{"compound": "La8Se", "space_group": "P-62m", "method": "DFT-PBEsol", "lattice parameter a [Å]": 9.459, "c-axis lattice parameter [Å]": 3.774, "density ρ [g/cm³]": 6.758, "average distance from each atom to its closest neighbor [Å]": 3.309}
{"compound": "HfTiSi2", "space_group": "P2_1/m", "system": "-2.4% [100] uniaxial strain", "method": "DFT-PBE", "lattice parameter a [Å]": 5.018, "unit-cell edge length b [Å]": 3.730, "c-axis lattice parameter [Å]": 6.798, "density ρ [g/cm³]": 7.375, "average distance from each atom to its closest neighbor [Å]": 2.522, "shortest Ti–neighbor distance in the first coordination shell [Å]": 2.603}
{"compound": "RuVO4", "space_group": "Cmmm", "system": "+0.5% equibiaxial strain in (001)", "method": "DFT-PBEsol", "lattice parameter a [Å]": 6.553, "unit-cell edge length b [Å]": 6.654, "c-axis lattice parameter [Å]": 2.735, "density ρ [g/cm³]": 6.015, "average distance from each atom to its closest neighbor [Å]": 1.906, "shortest V–neighbor distance in the first coordination shell [Å]": 1.894}
{"compound": "ZrNb2N3", "space_group": "P-3m1", "system": "at 8 GPa", "method": "DFT-PBEsol", "lattice parameter a [Å]": 3.111, "c-axis lattice parameter [Å]": 7.601, "density ρ [g/cm³]": 8.314, "average distance from each atom to its closest neighbor [Å]": 2.190, "shortest Nb–neighbor distance in the first coordination shell [Å]": 2.181, "first-shell Nb bond distance (max.) [Å]": 2.182}
{"compound": "rhombohedral perovskite KNbO3", "system": "-1% equibiaxial strain in (0001)", "method": "DFT-PBE", "lattice parameter a [Å]": 5.671, "c-axis lattice parameter [Å]": 7.092, "density ρ [g/cm³]": 4.540, "average distance from each atom to its closest neighbor [Å]": 2.059, "(0001) out-of-plane strain [%]": 0.492, "experimental value": "unstrained KNbO3 (orthorhombic, Amm2): density = 4.617 g/cm³"}
{"compound": "Ge2SSe", "system": "sheet", "method": "DFT-PBEsol", "lattice parameter a [Å]": 3.845, "unit-cell edge length b [Å]": 4.063, "average distance from each atom to its closest neighbor [Å]": 2.439, "z_max − z_min of the atomic positions [Å]": 2.486}
{"compound": "α-LiFeO2-type LiInO2", "system": "+1.5% equibiaxial strain in (001)", "method": "DFT-PBEsol", "lattice parameter a [Å]": 4.404, "c-axis lattice parameter [Å]": 9.069, "density ρ [g/cm³]": 5.806, "average distance from each atom to its closest neighbor [Å]": 2.170, "shortest Li–neighbor distance in the first coordination shell [Å]": 2.205, "first-shell Li bond distance (max.) [Å]": 2.376, "experimental value": "unstrained LiInO2 (I41/amd): a = 4.312, c = 9.342 Å (single crystal, diffraction)"}
{"compound": "La4HfTi3O14", "space_group": "R-3m", "system": "-2.4% equibiaxial strain in (0001)", "method": "DFT-PBE", "lattice parameter a [Å]": 7.291, "c-axis lattice parameter [Å]": 18.69, "density ρ [g/cm³]": 6.378, "average distance from each atom to its closest neighbor [Å]": 2.071, "shortest O–neighbor distance in the first coordination shell [Å]": 1.963, "first-shell O bond distance (max.) [Å]": 2.280}
{"compound": "Zn2SeTe", "space_group": "P3m1", "system": "+0.75% equibiaxial strain in (11-20)", "method": "DFT-PBE", "lattice parameter a [Å]": 4.230, "c-axis lattice parameter [Å]": 6.967, "density ρ [g/cm³]": 5.223, "average distance from each atom to its closest neighbor [Å]": 2.544, "shortest Te–neighbor distance in the first coordination shell [Å]": 2.632, "first-shell Te bond distance (max.) [Å]": 2.691}
{"compound": "Ta3Nb2N5", "space_group": "Amm2", "system": "+1% biaxial strain in the (001) plane", "method": "DFT (r2SCAN)", "lattice parameter a [Å]": 2.910, "unit-cell edge length b [Å]": 2.972, "c-axis lattice parameter [Å]": 25.36, "density ρ [g/cm³]": 12.09, "average distance from each atom to its closest neighbor [Å]": 2.228, "shortest Nb–neighbor distance in the first coordination shell [Å]": 2.251}
{"compound": "SnGe7", "space_group": "Cm", "system": "at 2 GPa", "method": "DFT-PBE", "lattice parameter a [Å]": 13.63, "unit-cell edge length b [Å]": 4.108, "c-axis lattice parameter [Å]": 7.131, "density ρ [g/cm³]": 5.297, "average distance from each atom to its closest neighbor [Å]": 2.486, "shortest Sn–neighbor distance in the first coordination shell [Å]": 2.597}
{"compound": "Mo3WS8", "space_group": "Imm2", "method": "PBE+D3(BJ)", "lattice parameter a [Å]": 3.150, "unit-cell edge length b [Å]": 24.16, "c-axis lattice parameter [Å]": 5.456, "density ρ [g/cm³]": 5.823, "average distance from each atom to its closest neighbor [Å]": 2.400, "shortest Mo–neighbor distance in the first coordination shell [Å]": 2.399}
{"compound": "WAs2", "space_group": "I4/mmm", "method": "PBE+D3(BJ)", "lattice parameter a [Å]": 3.110, "c-axis lattice parameter [Å]": 10.80, "density ρ [g/cm³]": 10.61, "average distance from each atom to its closest neighbor [Å]": 2.658}
{"compound": "Na3Cl2I", "space_group": "P-3m1", "system": "+2.4% equibiaxial strain in (0001)", "method": "DFT-PBE", "lattice parameter a [Å]": 4.328, "c-axis lattice parameter [Å]": 10.14, "density ρ [g/cm³]": 2.693, "average distance from each atom to its closest neighbor [Å]": 2.980, "shortest Na–neighbor distance in the first coordination shell [Å]": 2.938, "first-shell Na bond distance (max.) [Å]": 3.186}
{"compound": "PtSnV2Se8", "space_group": "P3m1", "method": "rev-vdW-DF2", "lattice parameter a [Å]": 3.647, "c-axis lattice parameter [Å]": 23.00, "density ρ [g/cm³]": 6.564, "average distance from each atom to its closest neighbor [Å]": 2.572}
{"compound": "HgZnSe2", "space_group": "R3m", "system": "-1% equibiaxial strain in (0001)", "method": "DFT-PBEsol", "lattice parameter a [Å]": 4.108, "c-axis lattice parameter [Å]": 20.70, "density ρ [g/cm³]": 6.981, "average distance from each atom to its closest neighbor [Å]": 2.489, "shortest Zn–neighbor distance in the first coordination shell [Å]": 2.427, "first-shell Zn bond distance (max.) [Å]": 2.483}
{"compound": "TiMoSi4", "space_group": "Amm2", "method": "DFT-PBE", "lattice parameter a [Å]": 3.567, "unit-cell edge length b [Å]": 3.489, "c-axis lattice parameter [Å]": 13.79, "density ρ [g/cm³]": 4.959, "average distance from each atom to its closest neighbor [Å]": 2.500}
{"compound": "Zr2I3Br3", "space_group": "Pm", "method": "PBE+D3(BJ)", "lattice parameter a [Å]": 6.829, "unit-cell edge length b [Å]": 6.340, "c-axis lattice parameter [Å]": 7.077, "density ρ [g/cm³]": 4.925, "average distance from each atom to its closest neighbor [Å]": 2.772, "cell angle beta (conventional cell) [°]": 117.9}
{"compound": "MoPI", "space_group": "P-6m2", "system": "at 3 GPa", "method": "PBE+D3(BJ)", "lattice parameter a [Å]": 3.312, "c-axis lattice parameter [Å]": 12.07, "density ρ [g/cm³]": 7.356, "average distance from each atom to its closest neighbor [Å]": 2.598, "shortest Mo–neighbor distance in the first coordination shell [Å]": 2.422, "first-shell Mo bond distance (max.) [Å]": 2.774}
{"compound": "InGaPAs", "space_group": "Pm", "system": "+2.4% equibiaxial strain in (100)", "method": "DFT-PBEsol", "lattice parameter a [Å]": 5.605, "unit-cell edge length b [Å]": 4.165, "c-axis lattice parameter [Å]": 8.370, "density ρ [g/cm³]": 4.936, "average distance from each atom to its closest neighbor [Å]": 2.444, "shortest In–neighbor distance in the first coordination shell [Å]": 2.546}
{"compound": "HgCd2S2Se", "space_group": "P3m1", "system": "-0.8% biaxial strain in the (0001) plane", "method": "DFT-PBEsol", "lattice parameter a [Å]": 4.158, "c-axis lattice parameter [Å]": 10.34, "density ρ [g/cm³]": 6.095, "average distance from each atom to its closest neighbor [Å]": 2.538, "shortest S–neighbor distance in the first coordination shell [Å]": 2.509, "first-shell S bond distance (max.) [Å]": 2.552}
{"compound": "D022 VAl3", "method": "DFT (r2SCAN)", "lattice parameter a [Å]": 3.742, "c-axis lattice parameter [Å]": 8.236, "density ρ [g/cm³]": 3.798, "average distance from each atom to its closest neighbor [Å]": 2.646, "shortest Al–neighbor distance in the first coordination shell [Å]": 2.646, "first-shell Al bond distance (max.) [Å]": 2.782, "experimental value": "a = 3.78, c = 8.322 Å (tetragonal)"}
{"compound": "high quartz (SiO2)", "system": "+1.5% equibiaxial strain in (11-20)", "method": "DFT-PBE", "lattice parameter a [Å]": 5.169, "c-axis lattice parameter [Å]": 5.697, "density ρ [g/cm³]": 2.306, "average distance from each atom to its closest neighbor [Å]": 1.637, "shortest O–neighbor distance in the first coordination shell [Å]": 1.635, "first-shell O bond distance (max.) [Å]": 1.640, "experimental value": "unstrained SiO2 (β-quartz, P6222): a = 5.01, c = 5.47 Å, density = 2.53 g/cm³ (high-temperature form)"}
{"compound": "HfSnSi2O8", "space_group": "Pm", "method": "DFT-PBEsol", "lattice parameter a [Å]": 4.447, "unit-cell edge length b [Å]": 2.965, "c-axis lattice parameter [Å]": 9.114, "density ρ [g/cm³]": 6.650, "average distance from each atom to its closest neighbor [Å]": 1.862, "cell angle beta (conventional cell) [°]": 90.00}
{"compound": "In8SeSTe6", "space_group": "Cmm2", "system": "+1.5% [010] uniaxial strain", "method": "DFT-PBE", "lattice parameter a [Å]": 7.119, "unit-cell edge length b [Å]": 12.26, "c-axis lattice parameter [Å]": 12.05, "density ρ [g/cm³]": 5.666, "average distance from each atom to its closest neighbor [Å]": 2.929, "shortest Te–neighbor distance in the first coordination shell [Å]": 2.854}
{"compound": "AlCl3", "space_group": "C2/m", "method": "PBE+D3(BJ)", "lattice parameter a [Å]": 5.932, "unit-cell edge length b [Å]": 10.27, "c-axis lattice parameter [Å]": 6.155, "density ρ [g/cm³]": 2.489, "average distance from each atom to its closest neighbor [Å]": 2.329, "cell angle beta (conventional cell) [°]": 108.3, "experimental value": "a = 5.914, b = 10.234, c = 6.148 Å (diffraction structure refinement, on the paper's own axes), density = 2.44 g/cm³ (D015)"}
{"compound": "MoSTe", "space_group": "P3m1", "system": "-0.5% equibiaxial strain in (0001)", "method": "PBE+D3(BJ)", "lattice parameter a [Å]": 3.303, "c-axis lattice parameter [Å]": 25.78, "density ρ [g/cm³]": 6.969, "average distance from each atom to its closest neighbor [Å]": 2.536, "shortest S–neighbor distance in the first coordination shell [Å]": 2.410, "first-shell S bond distance (max.) [Å]": 2.434}
{"compound": "InAlO3", "space_group": "P63/mmc", "system": "at 3 GPa", "method": "DFT-PBEsol", "lattice parameter a [Å]": 3.240, "c-axis lattice parameter [Å]": 11.85, "density ρ [g/cm³]": 5.853, "average distance from each atom to its closest neighbor [Å]": 1.931, "shortest O–neighbor distance in the first coordination shell [Å]": 1.870, "first-shell O bond distance (max.) [Å]": 1.874}
{"compound": "HoLaCo10", "space_group": "Imm2", "method": "DFT-PBE", "lattice parameter a [Å]": 7.867, "unit-cell edge length b [Å]": 8.576, "c-axis lattice parameter [Å]": 5.012}
{"compound": "CsInVO4", "space_group": "Imm2", "method": "PBE+U", "lattice parameter a [Å]": 5.976, "unit-cell edge length b [Å]": 9.562, "c-axis lattice parameter [Å]": 10.68}
{"compound": "zinc-blende GaN", "space_group": "F-43m", "system": "+2.25% [111] uniaxial strain", "method": "DFT-PBE", "lattice parameter a [Å]": 4.573, "density ρ [g/cm³]": 5.817, "average distance from each atom to its closest neighbor [Å]": 1.974, "shortest Ga–neighbor distance in the first coordination shell [Å]": 1.974, "first-shell Ga bond distance (max.) [Å]": 1.998, "strain averaged over the two transverse directions [%]": -0.347, "experimental value": "unstrained GaN (3C, F-43m): a = 4.52 Å (298 K); unstrained GaN (zincblende, F-43m): density = 6.095 g/cm³"}
{"compound": "LaBiIn2O6", "space_group": "P-3m1", "system": "-1.6% biaxial strain in the (0001) plane", "method": "DFT-PBEsol", "lattice parameter a [Å]": 3.710, "c-axis lattice parameter [Å]": 12.68, "density ρ [g/cm³]": 7.401, "average distance from each atom to its closest neighbor [Å]": 2.168, "shortest In–neighbor distance in the first coordination shell [Å]": 2.099, "first-shell In bond distance (max.) [Å]": 2.142}